* K2S (dipotassium monosulfide) [Fm-3m]: vdW-DF-cx E_f -1.13 eV per atom [experiment: formation enthalpy = -91 kcal/mol (298 K)]
* AlI3 (aluminium triiodide) [P2_1/c]: GGA-PBEsol lattice parameter a 9.634 angstrom, unit-cell edge length b 6.141 angstrom, c lattice constant 11.895 angstrom, ∠(a, c) 107.84 degrees
* LaV2Al20 [Fd-3m]: optB88-vdW total magnetic moment per atom 0.00 μ_B/atom
* russellite bismuth tungsten oxide: DFT-LDA volume per atom 13.0 Å^3/atom [experiment: volume = 13.53 Å³/atom (296 K, diffraction)]
* rock-salt rubidium bromide: r2SCAN meta-GGA longitudinal sound speed 2.66 km s⁻¹, shear sound velocity 1.46 km s⁻¹, characteristic Debye temperature Θ 133 K [experiment: longitudinal speed of sound = 2.587 km/s (NaCl structure, polycrystal, derived from elastic constants and density, VRH average), transverse speed of sound = 1.403 km/s (isotropic speed), Debye temperature = 136.3 K (NaCl structure, from elastic constants, near 0 K)]
* PdSe (palladium monoselenide) [P4_2/mbc]: r2SCAN0 lattice parameter a 11.599 angstrom, c lattice constant 7.034 angstrom [experiment: a = 11.565, c = 6.998 Å (153 K, diffraction)]
* LiF [Fm-3m]: PBE+D3 clamped-ion dielectric permittivity ε(∞) 2.06 [experiment: electronic permittivity = 1.92]
* cubic perovskite potassium trifluoromanganate: RPBE theoretical smallest direct band-gap energy Eg,dir 3.02 eV
* Heusler Mn2VAl: B3LYP Mn spin magnetic moment ms 3.71 μ_B, V spin magnetic moment ms 2.38 μ_B [experiment: ordered moment = 1.5 μB (for Mn, give or take 0.3, by neutron diffraction), ordered moment = 0.9 μB (for V, by neutron diffraction)]
* beta-sodium tetrahydridoborate [P4_2/nmc]: r2SCAN meta-GGA incompressibility 23 GPa [experiment: bulk modulus = 22.2 GPa (tetragonal)]
* chalcopyrite zinc germanium diarsenide: GGA-PBEsol longitudinal sound speed 4.77 km s⁻¹, shear sound velocity 2.74 km s⁻¹, characteristic Debye temperature Θ 319 K [experiment: transverse speed of sound = 2.73 km/s, Debye temperature = 263 K (from elastic constants)]
* rock-salt chromium(III) nitride: vdW-DF3-opt2 incompressibility 266 GPa [experiment: bulk modulus = 257 GPa (powder, 300 K, synchrotron X-ray diffraction in a large-volume press)]
* Ba5(BO3)3F [Pnma]: GGA-PBE E_f -2.90 eV per atom
* skutterudite EuRu4Sb12: r2SCAN meta-GGA E_f -0.36 eV per atom
* rock-salt LiBr [Fm-3m]: SCAN E_f -1.74 eV per atom [experiment: formation enthalpy = -83.9 kcal/mol (NaCl type, 298 K)]
* CeRu2Si2 [I4/mmm]: r2SCAN meta-GGA volume per atom 17.2 Å^3/atom [experiment: volume = 17.15 Å³/atom (diffraction)]